Crystal	Space group	System	Theory	Result	measured
orthorhombic Ti3MoC3	Cmcm	dilute Ge dopant	r2SCAN	enthalpy of solution of Ge substituting for C 2.93 eV; heat of solution of germanium on the carbon sublattice at the solubility limit 3.71 eV; misfit volume of substitutional germanium on the carbon sublattice 14.2 Å3	-
orthorhombic FeRh4Si2	Pnma	(012)-oriented surface	r2SCAN	surface energy 2.26 J m⁻²	-
orthorhombic FeIrO4	Cmmm	-	r2SCAN	highest magnetic moment on any atom 3.72 Bohr magnetons; μ_0M_s 0.58 T; Fermi-level spin polarization magnitude 29 %; energy advantage of parallel spin alignment over the best alternative arrangement 5 meV per magnetic atom	-
AgInGeSe4	I-4	-	r2SCAN+rVV10	ΔEf -0.43 eV/atom	-
K2Zn2O3	P21/c	-	HSE06	calculated Eg^dir 3.14 eV	-
hexagonal PrIr3B2	P6/mmm	face: (0 0 1)	PBEsol	area fraction of {001} facets in the Wulff shape 0.0 %	-
triclinic Ge4SeS3	P-1	cobalt atom occupying a germanium lattice site (Co_Ge)	the study of a defect in HSE06 (with r2SCAN+rVV10's lattice and size correction)	defect acceptor charge transition level (CTL) relative to EV from the HSE06 hybrid functional 0.95 eV; depth of the deepest CTL from the closest band edge (HSE06 hybrid functional) 0.69 eV	-
orthorhombic In2VO5	Pna21	-	r2SCAN+U	ρ_calc 6.39 g/cc; decomposition energy ΔEd (compound minus competing phases) 0 meV/atom	In2VO5 (Pnma): density 6.52 g/cm³ (single crystal, measured density)
tetragonal Sc7As3	I4/mcm	(110)-oriented surface	r2SCAN	r2SCAN-calculated energy of nondissociative adsorption of H2 -0.25 eV	-
cubic BiIrS	P213	-	r2SCAN	ΔEf -0.34 eV/atom	-
orthorhombic La11Rh4Ga9	Cmmm	-	r2SCAN	mean atomic volume 24.9 A^3/atom	-
rocksalt scandium(III) nitride	-	-	r2SCAN+rVV10	ρ_calc 4.33 g/cc; cohesive energy 6.75 eV/atom	density 4.2 g/cm³, cohesive energy 6.7 eV per atom (rock-salt)
monoclinic thorium dicarbide	-	-	r2SCAN	G-modulus 52 GPa; Young's modulus 136 GPa	-
trigonal Zr8Sn4CN3	P-3m1	(0001)-oriented surface	r2SCAN	surface energy 1.81 J m⁻²	-
cubic elemental antimony	Pm-3m	no spin	r2SCAN+rVV10	ΔEf 0.05 eV/atom	Sb (amorphous, IV explosive): formation enthalpy 2.54 kcal/mol (298 K)
triclinic NbSbO4	P-1	-	r2SCAN for the defects, against the other code's G0W0 band edges	p-type limit of EF − EV(G0W0) 1.57 eV	-
tetragonal Pd4Cu	I4/mmm	(103)-oriented surface	r2SCAN	workfunction 4.98 eV	-
tetragonal copper indium ditelluride	I-42d	(110)-oriented surface	RPBE	DFT (RPBE) adsorption energy for H* 0.66 eV; *OOH adsorption energy ΔE from RPBE 3.959 eV; ΔE_H* − ΔE_OOH* from RPBE -3.30 eV	-
AgMg2InTe4	I-42m	(211) surface	r2SCAN	surface energy 0.43 J m⁻²	-
orthorhombic La2Au	Pnma	(012)-oriented surface	r2SCAN	workfunction 2.74 eV	-
CsCl-type YCu	-	-	r2SCAN+rVV10	ΔEf -0.21 eV/atom	formation enthalpy -39 kJ/mol
Sc4IrIn3	P4/mmm	-	r2SCAN+rVV10	mean atomic volume 20.4 A^3/atom	-
tetragonal YZrSn	I4/mmm	-	r2SCAN+rVV10	ρ_calc 6.34 g/cc; decomposition energy ΔEd (compound minus competing phases) 27 meV/atom; cohesive energy 5.30 eV/atom; electronic density of states at the Fermi level N(EF) 0.58 per eV per atom	-
cubic thallium phosphide	F-43m	-	r2SCAN	magnetic moment per atom 0.00 Bohr magnetons per atom	-
trigonal Ca3Al3SbSi2O14	P321	zinc interstitial defect (Zn_i)	the study of a defect (r2SCAN, against HSE06's band edges)	E_f(defect) at EF = (EV + EC)/2 for the most favorable chemical potentials 2.79 eV; ΔEf of the interstitial (EF at mid-gap, μ of the pure element) 1.54 eV	-
tetragonal FeCo5Ga2	I4/mmm	-	r2SCAN	lowest antisite pair formation energy -0.39 eV	-
orthorhombic Mg3CdSe4	Pmn21	-	r2SCAN	electronic dielectric permittivity εel (r2SCAN meta-GGA) 4.65	-
orthorhombic BaVN2	Cmce	-	HSE06	calculated Eg^dir 1.31 eV; calculated Eg^SOC 1.20 eV	-
triclinic AsTeS2	P1	(001)-oriented surface	r2SCAN	surface energy 0.14 J m⁻²	-
hexagonal NaZnP	P63/mmc	-	r2SCAN	electronic dielectric permittivity εel (r2SCAN meta-GGA) 7.90	-
orthorhombic Y2Zn3Si	Pmc21	-	r2SCAN	bulk modulus 83 GPa	-
hexagonal Zr5ZnPb3	P63/mcm	-	r2SCAN	magnetic moment per atom 0.00 Bohr magnetons per atom	-